DFT results

Measurements on GaPO4 (trigonal, P3121) find a formation enthalpy of -1413 kJ/mol.
Q: What does DFT-PBEsol give for low-cristobalite gallium(III) phosphate (remark: doubtful: it includes the strain energy of another functional's geometry)?
A: The formation energy is -2.1 eV/atom.

Task: estimate the DFT (LDA) result for monoclinic ZrTa2IrCo8 in Cm, no. 8 (remark: doubtful: it includes the strain energy of another functional's geometry).
Answer: formation energy -0.3 eV/atom

Task: estimate the DFT-r2SCAN result for orthorhombic IrNiCu2 in Pmm2, no. 25 (remark: doubtful: it includes the strain energy of another functional's geometry).
Answer: formation energy 0.1 eV/atom

Task: estimate the DFT-r2SCAN result for monoclinic In2Al2As3P in Pm, no. 6.
Answer: formation energy -0.5 eV/atom

Task: estimate the DFT-PBE result for orthorhombic TaHf2NbSi4 in Pmmm, no. 47 (remark: doubtful: it includes the strain energy of another functional's geometry).
Answer: formation energy -0.3 eV/atom

Task: estimate the PET-OMat-S (machine-learned potential) result for CoCu2Al in R-3m.
Answer: formation energy 0.1 eV/atom

Task: estimate the DFT-r2SCAN result for tetragonal In2AlP3 in I-4m2, no. 119 (remark: doubtful: it includes the strain energy of another functional's geometry).
Answer: formation energy -0.5 eV/atom

Task: estimate the optB88-vdW result for cubic SiSn in Pm-3m, no. 221.
Answer: formation energy 0.6 eV/atom

Q: What does DFT-PBE give for hexagonal Cd2BiCl in P-6m2, no. 187?
A: The formation energy is -0.3 eV/atom.

Q: What does DFT-PBEsol give for rhombohedral Cr2NF in R-3m, no. 166 (remark: doubtful)?
A: The formation energy is -0.9 eV/atom.

Task: estimate the r2SCAN+rVV10 result for tetragonal Co2HfPt2 in I4/mmm, no. 139 (remark: doubtful: it includes the strain energy of another functional's geometry).
Answer: formation energy -0.4 eV/atom

Q: What does DFT-r2SCAN give for tetragonal Sr2NbZrO6 in P4/mmm, no. 123?
A: The formation energy is -3.3 eV/atom.

Task: estimate the DFT-PBE result for Sr3FeSn2Sb in Cmce.
Answer: formation energy -0.4 eV/atom

Task: estimate the PET-MAD-S 1.6 (machine-learned potential) result for trigonal Zr10AlGaSi6 in P-31m, no. 162.
Answer: formation energy -0.8 eV/atom

Task: estimate the DFT-PBE result for Li3Al2Sb2 in C2/m.
Answer: formation energy -0.1 eV/atom

Q: What does WC give for orthorhombic KCNTe in Pbcm, no. 57 (remark: doubtful: it includes the strain energy of another functional's geometry)?
A: The formation energy is -0.1 eV/atom.

Q: What does DFT-r2SCAN give for cubic HfZr3S8 in P-43m, no. 215?
A: The formation energy is -1.6 eV/atom.

Q: What does PBE+U give for orthorhombic EuTiSi2O7 in Cmcm, no. 63?
A: The formation energy is -3.4 eV/atom.

Q: What does DFT-PBE give for rhombohedral Pb2Pd3Ge in R-3m, no. 166?
A: The formation energy is -0.3 eV/atom.

Q: What does PET-OMat-S (machine-learned potential) give for GeHf2N4 in P21/m?
A: The formation energy is -1.0 eV/atom.

Experiment gives PbTiO3 (P4mm) a formation enthalpy of -1194 kJ/mol, or -2.476 eV/atom (298 K, Kubaschewski's thermochemical tables).
Task: estimate the SCAN result for cubic lead(II) titanate in Pm-3m, no. 221 (Pm-3m starting model).
Answer: formation energy -2.6 eV/atom

When GeS (orthorhombic, Pnma) is measured, the formation enthalpy is -69 kJ/mol.
Task: estimate the LAK result for rock-salt germanium(II) sulfide in Fm-3m, no. 225 (remark: doubtful: it includes the strain energy of another functional's geometry).
Answer: formation energy -0.1 eV/atom

Task: estimate the DFT-PBEsol result for tetragonal HfSiGe2 in P-4m2, no. 115.
Answer: formation energy 0.4 eV/atom

Task: estimate the PET-OMat-S (machine-learned potential) result for tetragonal WVSi in I4mm, no. 107.
Answer: formation energy -0.2 eV/atom